We ran r2SCAN+U on monoclinic GeVF5 (C2/c) and found that its volume is 14.1 Å³ per atom.
We ran DFT (r2SCAN) on tetragonal AgCuI2 (I-42d) and found that its volume is 31.1 Å³ per atom.
We ran r2SCAN+rVV10 on cubic Cs2GeCl6 (caesium hexachlorogermanate) (Fm-3m) and found that its volume is 29.0 Å³ per atom. When it is measured, the volume is 29.56 Å³/atom (diffraction).
When orthorhombic Hf6TcFe5 (Immm) is calculated with DFT (r2SCAN), the volume is 15.6 Å³ per atom.
When pyrite-type platinum diantimonide is calculated with r2SCAN+rVV10, the volume is 22.6 Å³ per atom. In experiments on it, the volume is 22.28 Å³/atom (diffraction).
When rhombohedral Pd6Te (R-3m) is calculated with DFT (r2SCAN), the volume is 15.9 Å³ per atom.
We ran r2SCAN+U on Ba2VO4 (P21/c) and found that its volume is 17.3 Å³ per atom.
We ran hybrid DFT (HSE06) on orthorhombic ZnAlCrO4 (Imma) and found that its volume is 9.9 Å³ per atom.
When CaIr3Ge2 (P6/mmm) is calculated with DFT (r2SCAN), the volume is 17.2 Å³ per atom.
We ran DFT (r2SCAN) on Pd3S8 (R-3) and found that its volume is 18.3 Å³ per atom.
When orthorhombic Pb3O4 (trilead tetraoxide) (Pbam) is calculated with r2SCAN+rVV10, the volume is 16.5 Å³ per atom. Measurements on Pb3O4 (P42/mbc) find a volume of 18.20 Å³/atom (293 K, diffraction).
When orthorhombic Y3MgN (Imma) is calculated with DFT (r2SCAN), the volume is 23.2 Å³ per atom.